Relaxed structures from a DFT study of Li on Ba's site in BaTiO3 (P4mm)

They can include metastable forms and reference structures, such as a clean host or a free molecule. Learned potentials proposed many of the starting structures, and made any amorphous part.

A periodic cell (Ba11LiO36Ti12, charge -1), relaxed in r2SCAN with forces of up to 0.14 eV/Å left:
60
Lattice="-3.972 -7.944 -4.1134 3.972 -7.944 4.1134 -7.944 3.972 4.1134" pbc="T T T"
Ti -5.936 -6.008 -2.183
O -1.97 -11.923 -1.997
O -3.964 -9.956 -1.971
O -5.973 -7.935 -1.964
O -1.952 -7.946 -1.965
O -7.94 -5.947 -1.999
O -3.96 -5.93 -1.968
O -1.967 -3.963 -2.001
Ba -0.021 -11.944 -0.021
Ba -3.981 -7.958 -0.025
Ba -7.979 -3.983 -0.025
Ba -3.975 -3.973 -0.015
O -2.003 -13.883 0.122
O -1.984 -9.926 0.141
O -9.917 -5.976 0.115
O -5.955 -5.965 0.137
O -1.981 -5.962 0.127
O -5.955 -1.983 0.121
O -1.99 -1.997 0.108
O -5.961 -9.934 0.158
Ti -10.001 -5.914 1.927
Ti -9.996 -2.032 1.928
Ti -1.966 -1.949 1.916
Ti -2.001 -9.95 1.979
Ti -5.985 -9.94 1.999
Ti -6.004 -5.962 1.973
Ti -2.006 -5.965 1.962
Ti -5.986 -1.98 1.967
O -1.972 -11.904 2.127
O -7.935 -9.988 2.149
O -3.972 -9.942 2.131
O 0.017 -9.916 2.116
O -5.965 -7.949 2.137
O -1.98 -7.935 2.133
O -7.929 -5.958 2.117
O -3.955 -5.963 2.117
O 0.021 -5.973 2.122
O -5.949 -3.971 2.117
O -1.97 -3.967 2.115
O -7.92 -1.991 2.109
O -3.954 -1.979 2.105
O -5.963 0.006 2.126
O -6.011 -11.921 2.155
O 2.052 -7.943 2.151
Ba -3.975 -3.957 4.031
Ba -3.974 -7.94 4.103
Ba 0.026 -7.948 4.098
Ba -7.949 -3.971 4.101
Ba -0.001 -3.963 4.1
Ba -7.961 0.016 4.087
Ba -3.978 -0.009 4.096
O -5.942 -9.915 4.231
O -5.95 -5.949 4.248
O -5.949 -1.991 4.249
O -1.984 -5.944 4.252
Ti -5.957 -5.957 6.104
Ti -1.998 -5.944 6.106
Ti -5.965 -1.987 6.105
O -3.962 -5.905 6.252
Li -3.988 -3.976 7.117

A periodic cell (Ba11LiO36Ti12, charge +1), relaxed in r2SCAN with forces of up to 0.25 eV/Å left:
60
Lattice="-3.972 -7.944 -4.1134 3.972 -7.944 4.1134 -7.944 3.972 4.1134" pbc="T T T"
Ti -5.924 -5.959 -2.207
O -3.948 -9.954 -1.964
O -5.962 -7.91 -2.001
O -1.97 -7.914 -1.985
O -7.951 -5.935 -1.981
O -3.956 -5.903 -2.01
O -1.969 -3.948 -2.04
Ba -3.99 -7.924 -0.051
Ba -3.996 -11.855 -0.002
Ba -0.02 -11.908 -0.003
Ba -7.922 -3.977 -0.023
Ba -3.99 -3.958 -0.01
O -2.084 -13.781 0.124
O -1.954 -9.897 0.124
O -9.989 -5.889 0.106
O -2.006 -5.943 0.1
O -5.94 -1.954 0.12
O -1.976 -1.978 0.083
O -6.038 -9.914 0.231
O -5.952 -5.964 0.15
Ti -10.006 -5.855 1.921
Ti -2.062 -5.921 1.935
Ti -10.006 -2.045 1.887
Ti -1.986 -1.915 1.888
Ti -5.743 -9.923 2.046
Ti -1.875 -9.884 1.955
Ti -6.018 -5.926 1.984
Ti 1.804 -5.807 1.98
Ti -5.979 -1.946 1.957
O -1.951 -11.861 2.135
O -3.944 -9.897 2.109
O 0.063 -9.843 2.1
O -9.837 -7.942 2.101
O -1.967 -7.932 2.118
O -3.969 -5.987 2.111
O -7.937 -5.921 2.098
O -0.026 -5.924 2.099
O -5.948 -3.964 2.112
O -1.987 -3.96 2.091
O -7.931 -1.975 2.07
O -3.941 -1.95 2.084
O -5.961 0.034 2.113
O -5.975 -11.885 2.167
O -6.065 -8.009 2.166
O 2.05 -7.859 2.175
Ba -3.958 -3.949 4.041
Ba -7.974 0.035 4.047
Ba -3.937 -7.918 4.096
Ba 0.023 -7.91 4.112
Ba -7.946 -3.927 4.068
Ba -3.96 0.036 4.06
O -6.012 -9.943 4.164
O -5.946 -5.941 4.241
O -1.975 -5.923 4.241
O -5.935 -1.941 4.26
Ti -5.882 -6.052 6.089
Ti -1.94 -5.928 6.075
O -3.974 -5.89 6.249
O -4.645 -3.089 6.511
Li -3.535 -4.319 7.573

A periodic cell (Ba11LiO36Ti12, charge +1), relaxed in r2SCAN with forces of up to 0.21 eV/Å left:
60
Lattice="-3.972 -7.944 -4.1134 3.972 -7.944 4.1134 -7.944 3.972 4.1134" pbc="T T T"
O -4.047 -6.072 -2.127
O -3.989 -9.96 -1.989
O -1.961 -7.97 -1.994
O -2.011 -3.979 -2.018
Ti -6.096 -5.937 -1.825
Ba -0.027 -11.89 -0.015
Ba -4.002 -7.976 -0.005
Ba -0.056 -7.946 -0.024
Ba -8.023 -3.955 -0.012
Ba -3.971 -3.944 -0.014
Ba -0.05 -3.918 -0.043
O -2.004 -9.936 0.122
O -9.92 -6 0.111
O -5.968 -5.959 0.062
O -2.042 -5.964 0.07
O -5.954 -1.985 0.084
O -2.006 -1.961 0.085
O -5.967 -9.972 0.17
O -0.888 -14.268 0.759
Ti -10.028 -5.853 1.924
Ti -2.052 -5.912 1.932
Ti -9.838 -1.959 1.911
Ti -5.913 -1.961 1.934
Ti -1.954 -1.886 1.914
Ti -6.04 -9.956 2.007
Ti -2.061 -9.889 1.966
Ti 1.937 -9.867 2.013
O -1.981 -11.984 2.089
O -3.96 -9.954 2.113
O 0.039 -9.906 2.099
O -1.987 -7.963 2.106
O -5.968 -7.923 2.112
O -7.929 -5.971 2.094
O -3.96 -5.96 2.085
O 0.044 -5.998 2.137
Ti -6.035 -5.947 2.085
O -5.988 -3.986 2.08
O -1.976 -4.006 2.089
O -7.978 -1.989 2.072
O -4.011 -2.026 2.075
O -5.972 -0.006 2.1
O -6.015 -11.92 2.163
O 2.061 -7.908 2.196
O 1.973 -4.068 2.163
O -2.108 -0.075 2.254
Ba -3.977 -3.975 4.042
Ba -3.98 -7.918 4.071
Ba -0.004 -7.925 4.095
Ba -0.037 -3.957 4.093
O -5.995 -1.995 4.139
Ba -4.02 -0.021 4.137
O -5.954 -9.904 4.212
O -5.967 -5.916 4.196
O -2.008 -5.938 4.249
Ti -6.007 -1.964 5.932
O 0.03 -5.959 6.138
Ti -2.113 -5.928 6.099
O -3.984 -5.95 6.215
O -3.994 -2.026 6.221
Li -4.095 -3.698 7.415

A periodic cell (Ba11LiO36Ti12, charge -1), relaxed in r2SCAN with forces of up to 0.15 eV/Å left:
60
Lattice="-3.972 -7.944 -4.1134 3.972 -7.944 4.1134 -7.944 3.972 4.1134" pbc="T T T"
Ti -5.944 -6.028 -2.216
O -1.961 -11.895 -2.031
O -3.937 -9.951 -1.997
O -5.941 -7.939 -1.993
O -1.937 -7.937 -2
O -7.899 -5.962 -2.029
O -3.94 -5.937 -2.005
Ba -7.976 -4.001 -0.053
Ba -3.976 -7.972 -0.047
Ba -3.962 -3.988 -0.039
O -1.974 -13.908 0.077
O -5.938 -9.94 0.127
O -1.967 -9.934 0.105
O -9.916 -5.975 0.076
O -5.934 -5.966 0.104
O -1.966 -5.969 0.094
O -5.932 -2 0.089
O -1.901 -1.935 0.059
Ti -2.032 -9.972 1.949
Ti -9.997 -5.97 1.9
Ti -6.001 -6 1.948
Ti -2.013 -5.985 1.935
Ti -10.004 -2.09 1.888
Ti -5.992 -2.013 1.941
Ti -1.966 -1.969 1.891
Ti -6.027 -9.997 1.983
O -5.936 -11.915 2.089
O -1.948 -11.908 2.091
O -7.905 -9.933 2.08
O -3.921 -9.939 2.097
O 0.058 -9.923 2.09
O -5.933 -7.93 2.104
O -1.947 -7.932 2.101
O -7.906 -5.959 2.076
O -3.921 -5.959 2.088
O 0.056 -5.972 2.086
O -5.922 -3.958 2.088
O -1.94 -3.959 2.066
O -7.897 -1.993 2.075
O -3.907 -1.985 2.053
O -9.898 0.022 2.079
O -5.936 0.009 2.092
Ba -3.967 -3.974 4.04
Ba -7.966 -7.992 4.055
Ba -3.967 -7.967 4.069
Ba 0.017 -7.958 4.069
Ba -7.947 -3.994 4.067
Ba -0.001 -3.989 4.07
Ba -7.949 -0.014 4.05
Ba -3.973 -0.034 4.059
O -5.933 -9.924 4.185
O -5.939 -5.959 4.199
O -1.973 -5.956 4.222
O -5.938 -2.002 4.215
Ti -5.997 -6.022 6.051
Ti -2.013 -5.964 6.083
Ti -5.967 -2.039 6.079
O -3.932 -5.91 6.226
O -5.867 -3.957 6.236
Li -4.318 -4.361 7.458

A periodic cell (Ba11LiO36Ti12, charge -1), relaxed in r2SCAN:
60
Lattice="-3.972 -7.944 -4.1134 3.972 -7.944 4.1134 -7.944 3.972 4.1134" pbc="T T T"
Ti -5.982 -5.964 -2.178
O -1.969 -11.892 -2
O -3.938 -9.924 -1.976
O -5.926 -7.913 -1.984
O -1.942 -7.915 -1.985
O -7.881 -5.933 -2.02
O -3.936 -5.898 -1.973
O -1.968 -3.919 -1.993
Ba -3.996 -7.918 -0.025
Ba -0.02 -7.916 -0.02
Ba -7.981 -3.942 -0.033
Ba -3.992 -3.934 -0.021
O -1.932 -13.955 0.088
O -5.945 -9.894 0.127
O -1.978 -9.889 0.12
O -9.904 -5.952 0.081
O -5.947 -5.926 0.112
O -1.979 -5.931 0.12
O -5.954 -1.965 0.105
O -1.931 -1.862 0.09
Ti -10.017 -5.899 1.911
Ti -10.024 -2.017 1.915
Ti -2.004 -1.92 1.936
Ti -6.049 -9.911 1.992
Ti -2.047 -9.911 1.962
Ti -6.021 -5.92 1.961
Ti -2.04 -5.921 1.96
Ti -6.026 -1.934 1.964
O -5.91 -11.889 2.086
O -1.957 -11.893 2.083
O -7.92 -9.887 2.078
O -3.93 -9.902 2.117
O 0.036 -9.883 2.123
O -5.938 -7.912 2.12
O -1.972 -7.907 2.118
O 2.034 -7.899 2.138
O -7.919 -5.926 2.098
O -3.943 -5.92 2.111
O 0.029 -5.931 2.116
O -5.936 -3.949 2.118
O -1.959 -3.93 2.081
O -7.918 -1.959 2.1
O -3.913 -1.952 2.088
O -5.941 0.006 2.113
Li 3.084 -7.92 3.827
Ba -7.973 -7.932 4.081
Ba -3.993 -7.9 4.093
Ba -0.071 -7.897 4.101
Ba -3.989 -3.925 4.09
Ba -0.022 -3.94 4.09
Ba -3.989 0.03 4.083
Ba -7.969 0.056 4.078
O -5.94 -9.875 4.208
O -5.959 -5.915 4.227
O -1.985 -5.912 4.239
O -5.958 -1.963 4.221
Ti -6.01 -5.945 6.084
Ti -2.08 -5.858 6.114
Ti -6.005 -1.96 6.08
O -3.943 -5.926 6.202

A periodic cell (Ba11LiO36Ti12, charge +1), relaxed in r2SCAN with forces of up to 0.19 eV/Å left:
60
Lattice="-3.972 -7.944 -4.1134 3.972 -7.944 4.1134 -7.944 3.972 4.1134" pbc="T T T"
Ti -5.978 -5.874 -2.189
O -1.962 -7.942 -1.997
O -7.892 -5.989 -1.996
O -3.927 -5.927 -2.004
O -1.948 -3.909 -1.967
O -3.898 -10.056 -1.854
Ba -3.96 -7.99 -0.026
O -5.925 -6.036 0.042
Ba -7.996 -4.016 -0.021
Ba -3.987 -3.997 -0.018
O -1.988 -13.901 0.101
O -5.974 -9.958 0.059
O -9.953 -5.986 0.102
O -1.98 -5.991 0.095
O -5.95 -1.999 0.104
O -1.921 -9.94 0.16
O -1.609 -0.878 0.757
Ti -10.033 -5.97 1.925
Ti -6.02 -6.033 1.915
Ti -2.034 -6.024 1.927
Ti -10.034 -2.093 1.926
Ti -6.026 -2.035 1.95
Ti -2.032 -9.922 1.984
O -1.963 -3.952 2.011
O -1.882 -0.076 1.982
O -5.932 -11.9 2.116
O -1.954 -11.938 2.107
O -7.908 -10.008 2.126
Ti -6.062 -10.023 2.146
O -3.916 -9.946 2.099
O -9.878 -7.978 2.088
O -5.948 -7.962 2.08
O 2.02 -7.964 2.106
O -1.96 -7.942 2.112
O -7.897 -5.973 2.057
O -3.923 -5.975 2.088
O 0.015 -5.966 2.107
O -5.931 -3.979 2.068
O -7.911 -1.999 2.084
O -3.89 -2 2.067
O -5.973 0.017 2.114
O 0.086 -9.929 2.182
Ti -2.012 -2.118 2.291
Ba -7.983 -7.987 4.058
Ba -3.977 -7.98 4.087
Ba -0.036 -7.929 4.115
O -5.962 -5.987 4.141
Ba -7.958 -3.988 4.055
Ba -4.024 -4.001 4.087
Ba 0.005 -4.021 4.139
Ba -7.961 -0.001 4.082
Ba -4.027 -0.031 4.101
O -5.943 -9.918 4.165
O -5.965 -2.001 4.228
O -2.029 -5.935 4.281
Ti -5.998 -5.989 5.937
Ti -2.069 -5.981 6.136
Ti -6.025 -2.017 6.096
O -4.002 -5.871 6.314
Li -4.312 -4.072 7.448

A periodic cell (Ba25LiO78Ti26, charge -1), relaxed in r2SCAN with forces of up to 0.11 eV/Å left:
130
Lattice="11.9159 3.972 0 0 11.9159 -4.1134 3.972 0 12.3402" pbc="T T T"
Ti 5.926 9.933 -2.163
Ti 9.92 9.946 -2.16
Ti 1.917 9.979 -2.215
Ti 9.955 13.946 -2.214
O 1.976 7.942 -2.018
O 5.955 7.939 -2.005
O 3.973 9.931 -2.018
O 7.942 9.926 -2.011
O 11.909 9.929 -2.007
O 2.006 11.916 -1.986
O 5.958 11.915 -2.011
O 9.929 11.917 -2.017
O 7.943 13.906 -2.019
O 11.911 13.879 -1.986
Ba 3.96 3.97 -0.026
Ba 7.967 3.968 -0.031
Ba 7.94 7.947 -0.032
Ba 11.906 7.914 -0.035
Ba 3.951 7.952 -0.04
Ba 3.961 11.918 -0.043
Ba 7.946 11.926 -0.045
Ba 11.906 11.917 -0.033
O 1.992 1.999 0.089
O 5.953 1.985 0.1
O 1.976 5.961 0.107
O 5.952 5.96 0.106
O 9.911 5.971 0.093
O 1.973 9.934 0.123
O 5.953 9.932 0.11
O 9.925 9.934 0.109
O 9.927 13.907 0.13
Ti 1.924 1.936 1.898
Ti 5.943 1.986 1.943
Ti 1.978 5.937 1.949
Ti 9.963 5.908 1.901
Ti 5.964 5.955 1.947
Ti 1.971 9.923 1.952
Ti 5.954 9.927 1.95
Ti 9.926 9.911 1.952
Ti 9.922 13.897 1.96
O 3.975 1.983 2.093
O 1.979 3.976 2.096
O 5.952 3.976 2.101
O 9.9 3.976 2.13
O 3.97 5.962 2.103
O 7.941 5.96 2.096
O 11.915 5.985 2.127
O 1.98 7.945 2.111
O 5.955 7.948 2.107
O 9.927 7.948 2.1
O 3.971 9.931 2.102
O 7.938 9.931 2.108
O 11.911 9.934 2.107
O 5.954 11.918 2.104
O 9.922 11.915 2.115
O 11.911 13.904 2.118
Ba 3.964 11.915 4.033
Ba 3.955 3.959 4.066
Ba 7.938 3.97 4.077
Ba 11.906 3.97 4.062
Ba 3.964 7.944 4.079
Ba 7.943 7.937 4.079
Ba 11.906 7.94 4.079
Ba 7.933 11.914 4.087
Ba 11.913 11.916 4.088
O 1.972 1.983 4.238
O 5.953 1.987 4.226
O 5.951 5.956 4.228
O 9.927 5.953 4.245
O 5.946 9.935 4.238
O 9.925 9.928 4.233
O 13.896 9.926 4.23
O 9.923 13.901 4.237
O 13.904 13.909 4.243
Ti 5.95 1.989 6.066
Ti 5.944 5.961 6.071
Ti 9.919 5.952 6.073
Ti 13.886 5.955 6.066
Ti 5.932 9.946 6.093
Ti 9.916 9.928 6.076
Ti 13.895 9.928 6.073
Ti 9.916 13.9 6.08
Ti 13.905 13.915 6.094
O 3.968 1.987 6.217
O 7.935 1.988 6.228
O 5.951 3.971 6.223
O 9.924 3.973 6.236
O 13.893 3.973 6.224
O 3.966 5.953 6.223
O 7.934 5.96 6.226
O 11.91 5.959 6.232
O 5.938 7.947 6.221
O 9.922 7.947 6.23
O 13.895 7.944 6.226
O 7.936 9.944 6.222
O 11.914 9.932 6.223
O 3.969 9.983 6.244
O 5.898 11.914 6.245
O 9.931 11.916 6.227
O 13.911 11.92 6.222
O 11.919 13.915 6.22
Li 3.953 11.913 7.125
Ba 3.963 3.969 8.204
Ba 7.927 3.967 8.209
Ba 11.913 3.97 8.204
Ba 7.93 7.947 8.203
Ba 11.913 7.941 8.209
Ba 3.962 7.977 8.195
Ba 7.901 11.917 8.196
Ba 11.909 11.919 8.205
O 5.946 5.957 8.337
O 9.923 5.956 8.348
O 5.962 9.917 8.317
O 9.923 9.93 8.334
O 13.899 9.929 8.335
O 13.884 13.891 8.318
O 5.943 1.978 8.354
O 13.904 5.949 8.357
Ti 5.927 1.976 10.21
Ti 13.903 5.948 10.208
Ti 5.938 5.976 10.181
Ti 9.917 5.955 10.19
O 7.936 1.971 10.335
O 5.937 3.967 10.334
O 9.92 3.971 10.341
O 11.918 5.94 10.335
O 7.938 5.954 10.333
O 13.91 7.938 10.334
O 3.97 1.929 10.361
O 13.957 3.972 10.364

A periodic cell (Ba25LiO78Ti26, charge +1), relaxed in r2SCAN:
130
Lattice="11.9159 3.972 0 0 11.9159 -4.1134 3.972 0 12.3402" pbc="T T T"
O 5.97 13.882 -4.015
Ti 1.908 9.973 -2.193
Ti 9.956 13.969 -2.217
Ti 5.916 9.907 -2.149
Ti 9.912 9.992 -2.148
O 1.975 7.905 -2.026
O 5.925 7.913 -1.996
O 3.965 9.915 -2.027
O 7.963 9.873 -2.002
O 11.915 9.908 -1.991
O 1.987 11.898 -1.983
O 5.97 11.887 -2.007
O 9.935 11.878 -2.015
O 7.952 13.882 -2.024
O 11.906 13.86 -1.975
O 1.92 1.922 0.036
Ba 3.971 3.958 0.006
Ba 7.951 3.966 0.016
Ba 3.945 7.936 -0.029
Ba 11.9 7.923 0.025
Ba 7.899 7.963 0.009
Ba 3.961 11.902 -0.04
Ba 7.946 11.916 -0.036
Ba 11.905 11.905 -0.011
O 1.977 5.938 0.104
O 5.945 5.939 0.117
O 9.813 6.032 0.131
O 1.977 9.918 0.124
O 5.943 9.924 0.111
O 9.925 9.913 0.114
O 9.926 13.893 0.136
Ti 1.906 1.91 1.877
Ti 5.947 1.965 1.942
Ti 1.984 5.917 1.948
Ti 9.938 5.921 1.916
Ti 5.965 5.942 1.957
Ti 1.977 9.898 1.955
Ti 5.943 9.92 1.954
Ti 9.921 9.899 1.955
Ti 9.928 13.88 1.961
O 3.964 1.949 2.059
O 1.979 3.941 2.073
O 5.948 3.945 2.104
O 9.899 3.961 2.118
O 3.96 5.934 2.106
O 7.919 5.938 2.133
O 11.908 5.967 2.113
O 1.983 7.927 2.109
O 5.953 7.93 2.107
O 9.921 7.946 2.131
O 3.971 9.912 2.106
O 7.939 9.921 2.107
O 11.917 9.906 2.104
O 5.955 11.903 2.111
O 9.932 11.907 2.118
O 11.919 13.893 2.122
O 13.898 15.874 2.122
Ba 3.957 3.922 4.053
Ba 7.936 3.947 4.086
Ba 11.899 3.959 4.075
Ba 3.982 7.907 4.065
Ba 7.952 7.918 4.083
Ba 11.908 7.916 4.08
Ba 3.978 11.881 4.067
Ba 7.965 11.895 4.07
Ba 11.932 11.884 4.072
O 1.97 1.961 4.244
O 5.952 1.964 4.228
O 5.944 5.936 4.233
O 5.961 9.916 4.228
O 9.931 9.924 4.24
O 13.904 9.899 4.235
O 9.926 5.938 4.252
O 9.961 13.892 4.252
O 13.919 13.882 4.269
Ti 5.944 1.958 6.062
Ti 5.956 5.921 6.065
Ti 9.921 5.933 6.077
Ti 13.894 5.906 6.066
Ti 13.913 9.838 6.072
Ti 5.999 9.899 6.06
Ti 9.951 9.91 6.074
Ti 13.994 13.76 6.109
Ti 10.06 13.897 6.085
O 3.967 1.975 6.222
O 7.93 1.973 6.248
O 5.952 3.955 6.228
O 9.927 3.963 6.245
O 3.966 5.937 6.232
O 7.931 5.946 6.228
O 11.916 5.949 6.246
O 5.948 7.941 6.229
O 9.926 7.943 6.232
O 13.897 7.933 6.229
O 7.941 9.929 6.226
O 11.924 9.923 6.226
O 9.965 11.924 6.234
O 13.92 11.909 6.23
O 11.972 13.968 6.237
O 3.981 9.959 6.261
O 5.947 11.902 6.268
Li 4.434 11.518 7.582
Ba 3.981 3.964 8.187
Ba 7.934 3.95 8.194
Ba 11.92 3.96 8.182
Ba 3.986 7.931 8.207
Ba 7.919 7.929 8.203
Ba 11.881 7.944 8.19
Ba 7.958 11.871 8.22
Ba 11.917 11.891 8.225
O 9.93 9.908 8.347
O 13.902 9.901 8.35
O 5.899 9.964 8.326
O 13.911 13.872 8.317
O 5.887 1.94 8.428
O 5.947 5.914 8.365
O 9.898 5.94 8.356
O 13.921 5.952 8.398
Ti 9.84 5.934 10.193
Ti 5.9 5.969 10.205
Ti 13.711 6.059 10.227
Ti 6.181 1.935 10.257
O 7.972 1.969 10.33
O 7.919 5.892 10.349
O 11.87 5.939 10.337
O 5.842 3.849 10.379
O 9.926 3.949 10.35
O 13.975 4.014 10.426
O 14 7.879 10.363
O 15.216 4.807 10.65

A periodic cell (Ba11LiO36Ti12, charge -1), relaxed in r2SCAN with forces of up to 0.17 eV/Å left:
60
Lattice="-3.972 -7.944 -4.1134 3.972 -7.944 4.1134 -7.944 3.972 4.1134" pbc="T T T"
Ti -5.921 -6.006 -2.208
O -1.994 -11.878 -2.019
O -3.99 -9.95 -1.979
O -5.987 -7.941 -1.978
O -2.018 -7.945 -2.025
O -7.945 -5.949 -2.002
O -3.987 -5.94 -1.98
O -1.99 -4.004 -2.025
Li -10.955 -3.974 -0.09
Ba -3.976 -7.952 -0.03
Ba -7.891 -3.987 -0.029
Ba -3.968 -3.976 -0.021
O -2.003 -13.879 0.09
O -1.99 -9.919 0.113
O -5.949 -5.97 0.149
O -1.988 -5.967 0.113
O -9.98 -5.879 0.099
O -5.947 -1.982 0.129
O -1.996 -2.003 0.088
O -5.958 -9.933 0.159
Ti -9.967 -5.946 1.948
Ti -9.964 -2 1.947
Ti -1.948 -1.945 1.904
Ti -5.984 -9.944 1.998
Ti -1.983 -9.934 1.961
Ti -5.962 -5.967 1.988
Ti -1.982 -5.947 1.961
Ti -5.946 -1.983 1.98
O -1.979 -11.909 2.108
O -7.955 -9.901 2.084
O -3.97 -9.939 2.128
O 0.002 -9.933 2.113
O -5.96 -7.946 2.147
O -1.981 -7.94 2.126
O 1.964 -7.939 2.072
O -3.965 -5.966 2.123
O -0.002 -5.954 2.114
O -7.947 -5.947 2.098
O -5.949 -3.966 2.126
O -1.986 -3.971 2.103
O -7.945 -2.002 2.091
O -3.968 -1.981 2.108
O -5.96 0.008 2.135
O -6.005 -11.915 2.184
Ba -7.953 -7.957 4.094
Ba -3.971 -7.951 4.097
Ba 0.024 -7.94 4.088
Ba -7.956 -3.971 4.087
Ba -3.957 -3.965 4.096
Ba -0.005 -3.97 4.097
Ba -7.946 0.009 4.085
Ba -3.981 0.006 4.09
O -6.009 -10.012 4.213
O -5.959 -5.954 4.238
O -5.958 -1.983 4.24
O -1.983 -5.941 4.251
Ti -5.92 -5.917 6.1
Ti -1.993 -5.949 6.102
Ti -5.926 -2.026 6.104
O -3.981 -5.983 6.192

A periodic cell (Ba11LiO36Ti12, charge +1), relaxed in r2SCAN with forces of up to 0.17 eV/Å left:
60
Lattice="-3.972 -7.944 -4.1134 3.972 -7.944 4.1134 -7.944 3.972 4.1134" pbc="T T T"
Ti -5.887 -5.997 -2.215
O -3.958 -9.928 -1.977
O -5.994 -7.927 -1.971
O -1.942 -7.934 -1.987
O -3.966 -5.952 -2.009
O -2.012 -3.978 -2.026
Ti -2.031 -9.861 -1.908
O -1.995 -9.912 0.005
Ba -3.977 -7.91 -0.031
Ba -7.921 -3.978 0.004
Ba -3.932 -3.974 -0.047
O -5.945 -1.996 0.047
O -1.965 -13.907 0.086
O -1.972 -5.959 0.119
O -5.948 -5.936 0.13
O -1.947 -1.958 0.073
O -5.973 -9.996 0.206
Ti -2.009 -5.914 1.945
Ti -9.967 -2.018 1.89
Ti -5.953 -2.007 1.943
Ti -1.939 -1.928 1.884
Ti -5.962 -9.726 2.034
O -9.887 -7.897 2.036
Ti -5.987 -5.875 1.968
O -4.016 -13.857 2.074
O -1.977 -11.904 2.068
O -4.055 -10.039 2.116
Ti -1.939 -9.939 2.06
O -0.066 -9.921 2.071
O -2.019 -7.965 2.106
O -5.968 -7.917 2.086
O 0.055 -5.968 2.095
O -7.932 -5.93 2.08
O -3.958 -5.941 2.108
O -5.934 -3.951 2.102
O -1.956 -3.965 2.077
O -7.892 -1.977 2.077
O -3.955 -1.982 2.061
O -5.929 -0.028 2.079
O -7.871 -10.088 2.191
O -6.32 -12.59 3.256
Ba 0.065 -7.95 4.041
Ba -3.964 -3.937 4.048
Ba -7.952 -7.954 4.099
Ba -3.964 -7.948 4.062
Ba 0.023 -3.968 4.073
Ba -7.935 -3.938 4.121
Ba -7.953 0.01 4.089
Ba -3.964 0.012 4.087
O -6.03 2.078 4.07
O -5.925 -9.892 4.191
O -5.987 -5.947 4.186
O -1.974 -5.867 4.235
O -5.909 -1.98 4.22
Ti -5.86 -5.976 6.045
O -4.014 -6.066 6.076
Ti -1.946 -6.116 6.055
Ti -5.95 -2.004 6.07
O -5.893 -3.973 6.229
Li -4.21 -3.807 7.502

A periodic cell (Ba11LiO36Ti12, charge +1), relaxed in HSE06 with forces of up to 0.19 eV/Å left:
60
Lattice="-3.972 -7.944 -4.1134 3.972 -7.944 4.1134 -7.944 3.972 4.1134" pbc="T T T"
Ti -5.927 -5.966 -2.221
O -5.964 -7.913 -1.994
O -1.97 -7.92 -1.986
O -7.952 -5.937 -1.964
O -3.949 -5.903 -2.015
O -3.945 -9.951 -1.946
Ba -3.99 -7.906 -0.059
Ba -4.004 -11.861 -0.02
Ba -0.009 -11.878 -0.001
Ba -7.9 -3.978 -0.027
Ba -3.994 -3.955 -0.018
O -9.986 -5.896 0.128
O -2.01 -5.945 0.124
O -5.939 -1.951 0.146
O -1.984 -1.982 0.103
O -2.091 -13.778 0.156
O -1.949 -9.894 0.151
O -5.947 -5.97 0.183
O -6.032 -9.915 0.265
Ti -1.851 -9.885 1.939
Ti -10.028 -5.856 1.898
Ti -2.075 -5.918 1.914
Ti 1.782 -5.802 1.943
Ti -10.018 -2.063 1.859
Ti -5.991 -1.951 1.936
Ti -1.998 -1.921 1.864
Ti -5.712 -9.924 2.042
Ti -6.031 -5.926 1.971
O -1.946 -11.859 2.139
O -3.936 -9.9 2.11
O 0.063 -9.841 2.113
O -9.834 -7.955 2.115
O -1.965 -7.935 2.125
O -3.961 -5.982 2.126
O -7.928 -5.92 2.102
O -0.03 -5.925 2.1
O -5.94 -3.969 2.118
O -1.992 -3.962 2.097
O -7.93 -1.971 2.076
O -3.937 -1.948 2.094
O -9.908 0.03 2.074
O -5.961 0.032 2.116
O -5.957 -11.89 2.181
O -6.056 -8.018 2.186
O 2.05 -7.835 2.174
Ba -7.945 -3.933 4.043
Ba -3.954 -3.942 4.038
Ba -7.977 0.042 4.04
Ba -3.956 0.035 4.046
Ba -3.929 -7.912 4.085
Ba 0.019 -7.911 4.105
O -6.004 -9.943 4.183
O -5.94 -5.937 4.263
O -1.969 -5.921 4.271
O -5.952 -1.932 4.26
Ti -5.882 -6.073 6.063
Ti -1.929 -5.935 6.059
O -3.98 -5.899 6.251
O -4.687 -3.081 6.483
Li -3.552 -4.315 7.496

A periodic cell (Ba11LiO36Ti12, charge -1), relaxed in HSE06 with forces of up to 0.17 eV/Å left:
60
Lattice="-3.972 -7.944 -4.1134 3.972 -7.944 4.1134 -7.944 3.972 4.1134" pbc="T T T"
Ti -5.94 -6.015 -2.197
O -1.967 -11.928 -1.984
O -3.958 -9.956 -1.957
O -5.978 -7.935 -1.956
O -1.951 -7.946 -1.954
O -7.938 -5.946 -1.988
O -3.958 -5.929 -1.958
O -1.964 -3.957 -1.989
Ba -3.991 -7.952 -0.031
Ba -7.975 -3.983 -0.039
Ba -3.984 -3.971 -0.033
O -9.912 -5.978 0.143
O -5.955 -1.98 0.147
O -1.996 -2 0.135
O -2.006 -13.88 0.152
O -5.958 -9.93 0.187
O -1.989 -9.926 0.17
O -5.955 -5.966 0.167
O -1.98 -5.965 0.157
Ti -2.013 -5.967 1.949
Ti -10.013 -5.913 1.908
Ti -10.007 -2.036 1.911
Ti -5.998 -1.981 1.945
Ti -1.972 -1.95 1.899
Ti -2.005 -9.955 1.964
Ti -5.995 -9.942 1.981
Ti -6.015 -5.962 1.956
O -1.97 -11.897 2.129
O -7.93 -9.982 2.148
O -3.964 -9.942 2.139
O 0.024 -9.912 2.127
O -5.961 -7.949 2.146
O -1.981 -7.934 2.137
O 2.052 -7.941 2.146
O -7.917 -5.954 2.127
O -3.945 -5.962 2.124
O 0.03 -5.977 2.126
O -5.941 -3.969 2.124
O -1.968 -3.97 2.115
O -7.911 -1.993 2.12
O -3.947 -1.978 2.111
O -5.962 0.006 2.131
O -6 -11.919 2.153
Ba -3.968 -3.961 4.002
Ba -7.958 -7.966 4.078
Ba -3.98 -7.938 4.092
Ba 0.019 -7.94 4.073
Ba -7.944 -3.975 4.089
Ba -0.013 -3.978 4.081
Ba -7.955 0.017 4.069
Ba -3.986 -0.004 4.084
O -5.938 -9.914 4.259
O -5.948 -5.948 4.268
O -1.983 -5.948 4.277
O -5.945 -1.991 4.27
Ti -5.961 -5.959 6.075
Ti -2.003 -5.944 6.079
Ti -5.972 -1.987 6.078
O -3.956 -5.911 6.251
Li -3.99 -3.977 7.053
